Computed values

In the lab, Si (diamond, Fd-3m) shows a highest zone-centre phonon of 15.56 THz (Raman spectroscopy). Within r²SCAN, beta-tin Si (remark: without LO-TO splitting) is found to have a highest optical phonon frequency at Γ of 324 cm⁻¹. In5N2P2As (I-4m2, No. 119) (biaxially strained by +2% in the (001) plane, cell otherwise fixed) was studied in PET-OMAD-S (machine-learned potential), where its strain energy equals 9.285 meV/atom and its mean in-plane stress (negative in compression) equals 3.301 GPa. Within optB88-vdW, Ti4InAlO2 (P-6m2) (-0.8% biaxial strain in the (10-10) plane) is found to have a computed VBM–CBM gap of 0.00 eV. Within GGA-PBE, Ta2N (P-31m, No. 162) is found to have a D(E) averaged from about 0.2 eV below to about 0.2 eV above EF of 0.341 states/eV per atom. Within r²SCAN, PbHgSe2 (R-3m) (remark: doubtful) is found to have a D(E) averaged from about 0.2 eV below to about 0.2 eV above EF of 0.097 states/eV per atom. In the lab, ZrO2 (monoclinic, P21/c) shows a formation enthalpy of -1100 kJ/mol, or -3.8 eV/atom (298 K). Within MS2, tetragonal ZrO2 (remark: doubtful: it includes the strain energy of another functional's geometry) is found to have a ΔEf of -3.55 eV atom⁻¹. ε-Ag3Sn (biaxial ε∥ = +1.6%, (001) plane) was studied in revTPSS (remark: doubtful: the k-mesh, or the interpolation on it, may be too coarse), where its D(E) averaged from about 0.2 eV below to about 0.2 eV above EF equals 0.245 states/eV per atom. Within GGA-PBE, ordered Ge1.5Si1.5N4 (C2, No. 5) (-1% uniaxial strain parallel to [100]) is found to have a unit-cell parameter a of 9.336 Å, a unit cell dimension b of 6.723 Å, a lattice constant c of 6.586 Å, a D_calc of 4.638 g/cc, an average nearest-neighbor distance of 1.770 Å and a minimum first-shell coordination distance d_min of Ge of 1.845 Å. In experiments on GaN (P63mc), the volume is 11.52 Å³/atom (diffraction). Within PBE+D3, rocksalt GaN (Fm-3m, No. 225) is found to have an atomic volume of 9.5 Å³/atom. Within SevenNet-l3i5 (machine-learned potential), Ru3Si (Fm-3m) is found to have a lowest optical phonon frequency at Γ (imaginary shown as negative) of 65.99 cm⁻¹. Within r²SCAN, Ta3S4 (P63/m, No. 176) (remark: doubtful) is found to have a D(E) averaged from about 0.4 eV below to about 0.4 eV above EF of 0.331 states/eV per atom. Within GGA-PBE, Rb2NaYF6 (Fm-3m, No. 225) (with the lattice vectors of Cs2NaYF6) is found to have an electron band mass of 0.53 m_0. Within revTPSS, Pb3C2Ge (P3m1, No. 156) is found to have a D(E) averaged from about 0.4 eV below to about 0.4 eV above EF of 0.253 states/eV per atom. SrFe2ZrO6 (P4/mmm, No. 123) (at a pressure of 6 GPa) was studied in LDA, where its ΔV/V0 equals -2.461 %. Within PBE+D3(BJ), W2MoReSe8 (P3m1, No. 156) is found to have an atomic volume of 19.6 Å³/atom. Within SevenNet-0 (machine-learned potential), LaYAl2O6 (I-42m, No. 121) (-1.6% uniaxial strain parallel to [100]) is found to have an atomic volume of 10.7 Å³/atom.